Calculations on wurtzite GaAs (P63mc) (+5.4% shear strain between [0001] and [1-100]) with TPSSh yield a calculated band gap of 1.05 eV. As measured, unstrained GaAs (phase not stated) has a band gap of 1.4 eV (direct, absorption edge). With r²SCAN, we obtain for orthorhombic As5 B2 Ga2 Sb1 (Imm2) a volume of 19.8 Å³/atom. With r²SCAN, we obtain for orthorhombic Ag2 As1 In1 S4 (Aem2) a volume of 23.9 Å³/atom. Calculations on tetragonal Cd2 O8 S1 Te1 (P-4m2) with B1WC yield a calculated band gap of 3.80 eV. With r²SCAN, we obtain for YScGa2N4 (R3m) (on the lattice of YScIn2N4) a mean distance to the nearest neighbour of 2.267 Å and a mean distance from the Ga site to its 6 nearest neighbours of 2.303 Å. With r²SCAN, we obtain for monoclinic Au1 Cu1 Rb2 Se2 (C2/m) a calculated band gap of 1.69 eV. With r2SCAN+D3(BJ), we obtain for triclinic C<sub>9</sub>H<sub>5</sub>N (P-1) (+3% isotropic strain within the (010) plane) a volume of 11.3 Å³/atom. When unstrained C9H5N (P-1) is measured, the volume is 11.57 Å³/atom (173 K, diffraction). Calculations on C5H8NO3PS (P21/c) (at 1.5 GPa) with DD-r2SCANH yield a calculated band gap of 5.31 eV. Calculations on orthorhombic Pb3 S4 Zn1 (Pmm2) with GGA-PBEsol yield a calculated band gap of 0.25 eV. Calculations on Cd5Be2STe6 (Cm) with PET-OMat-S+D3(BJ) (machine-learned potential) yield a shear modulus (Hill average) of 16.82 GPa, a Young's modulus (Hill average) of 45.06 GPa, a Poisson's ratio (Hill average) of 0.339, a longitudinal speed of sound in a polycrystal of 3.499 km/s, a transverse speed of sound in a polycrystal of 1.727 km/s and an elastic Debye temperature of 187.9 K. Calculations on tetragonal In1 Lu1 O1 Se2 (P4/nmm) with r²SCAN (remark: doubtful) yield a hole mass (harmonic mean over directions) of 0.822 m_e. Calculations on UFe2P2 (P4/nmm) with MACE-MPA-0 (machine-learned potential) yield a lowest optical phonon at the zone centre (negative if imaginary) of 61.99 cm⁻¹. With r²SCAN, we obtain for FeB-type TiSi (Pnma) (+3.6% shear strain between [001] and [100]) a density of states within about 0.2 eV of the Fermi level of 0.284 states/eV per atom, an energy relative to the unstrained cell of 6.176 meV/atom and a shear stress of 3.696 GPa. Calculations on orthorhombic As3 B6 In1 N4 (Imm2) (-0.8% isotropic strain within the (010) plane) with PET-OMAD-S (machine-learned potential) yield an energy relative to the unstrained cell of 1.704 meV/atom and a mean in-plane stress, positive in tension of -3.304 GPa. With PBEsol+DMFT, we obtain for tetragonal Fe3 Mn3 Ni2 Pt2 (P4mm) a largest lasting moment of a d shell in the paramagnet of 3.654 μB and a largest instantaneous moment of a d shell of 3.795 μB. With HSE, we obtain for Fe4IrCoGe2 (P-4m2) a net moment of 1.54 μB/atom.